Calculated properties

Ag2HfTe4Zn in I-4, no. 82 | r2SCAN+SOC | calculated E_gap: 1.13 eV
Ca2AuSb in Fm-3m, on the lattice of Ca2AuBi | MS2 | calculated E_gap: 0.19 eV
pyrite-type SnO2 in Pa-3, +0.5% uniaxial strain along [111] | DD-RSH-CAM | calculated E_gap: 3.73 eV; vs lab value: unstrained SnO2 (phase not stated): band gap = 3.6 eV (macroscopic bulk)
GeHfMn in P-62m, no. 189 | r2SCAN | calculated E_gap: 0.00 eV
1T-HfS2 in P-3m1 | B3LYP | calculated E_gap: 2.41 eV; vs lab value: band gap = 2.06 eV (an indirect gap, at 20 K, by optical transmittance and thermoreflectance, on a single crystal)
AlMgO4Sc in Imma, no. 74 | DD-r2SCANH | calculated E_gap: 7.35 eV
HfTiNi2Ge2 in R3m | HSE06 | calculated E_gap: 0.78 eV
Ba3Pb2S6Sn in C2, no. 5 | PBEsol | calculated E_gap: 1.70 eV
RbS2Y in P-3m1, no. 164 | HSE06 | calculated E_gap: 3.43 eV; vs lab value: RbS2Y (R-3m): band gap = 4.04 eV (doped, band edge in photoluminescence excitation)
AlNbTiW in I4/mmm, no. 139 | HSE06 | calculated E_gap: 0.00 eV
CoNi3Si8 in Cmmm, no. 65 | optB86b-vdW | calculated E_gap: 0.00 eV
Hg3S5SeZn3 in P3m1, no. 156, lattice parameters set to Cd3Zn3S5Se values | HSE06 | calculated E_gap: 1.37 eV
GaNb5 in P2/m, no. 10, [100] axis strained uniaxially by -0.75% | HSE06 | calculated E_gap: 0.00 eV
Ga5InP6 in P3m1, no. 156 | HSE06 | calculated E_gap: 1.71 eV
BSe in R-3m, no. 166, under biaxial strain of +1.6% in the (0001) plane | evGW0@r2SCAN | calculated E_gap: 2.84 eV
B2O5SrZn in C2, no. 5 | GW (G0W0 from r2SCAN) | calculated E_gap: 6.33 eV
HfSTe in R-3m, no. 166 | rev-vdW-DF2 | calculated E_gap: 0.00 eV
AlCuSeTe in I212121, no. 24 | PBEsol | calculated E_gap: 0.71 eV
AgSn2 in Fm-3m, no. 225, biaxially strained by +1.6% in the (111) plane, cell otherwise fixed | r2SCAN | calculated E_gap: 0.00 eV
NiTa in P4/mmm, no. 123, lattice parameters set to TaPd values | r2SCAN | calculated E_gap: 0.00 eV
Br2Cl2CsCu2Tl in C2, no. 5 | HSEsol+SOC | calculated E_gap: 3.54 eV
Ga3PAsSb in C222 | rev-vdW-DF2 | calculated E_gap: 0.16 eV
O12PbSr4Zr3 in Im-3m, no. 229 | r2SCANh | calculated E_gap: 4.20 eV
Ag2GeMgTe4 in I-42m, no. 121 | LDA | calculated E_gap: 0.00 eV
S2Se4TiZr2 in C2/m, no. 12, under biaxial strain of +1.5% in the (010) plane | LDA (remark: doubtful: the gap is so narrow that the bands may be crossed or inverted) | calculated E_gap: 0.04 eV
HfSb2 in P4/nmm, no. 129, under +4.5% shear between [110] and [001] | HISS+SOC | calculated E_gap: 0.00 eV
K2PbO3 in Cmc21 | LDA | calculated E_gap: 1.32 eV
defect chalcopyrite CdIn2Te4 in I-4, at 3 GPa | r2SCAN | calculated E_gap: 1.39 eV; vs lab value: CdIn2Te4 (I-4) at ambient pressure: band gap = 1.15 eV (293 K, indirect, unpolarized, optical absorption)
CrB-type YSi in Cmcm, +1.5% biaxial strain in the (100) plane | r2SCAN | calculated E_gap: 0.00 eV; vs lab value: unstrained YSi (Cmcm): band gap = 0 eV (metallic, no gap)
BaTiF6 in R-3m, -1.2% uniaxial strain along [11-20] | B3PW91 | calculated E_gap: 6.84 eV
CGaLa2Ni in P4/mmm, no. 123 | HSE06 | calculated E_gap: 0.00 eV
CoRh3Sn8 in P422, no. 89 | HSEsol | calculated E_gap: 0.00 eV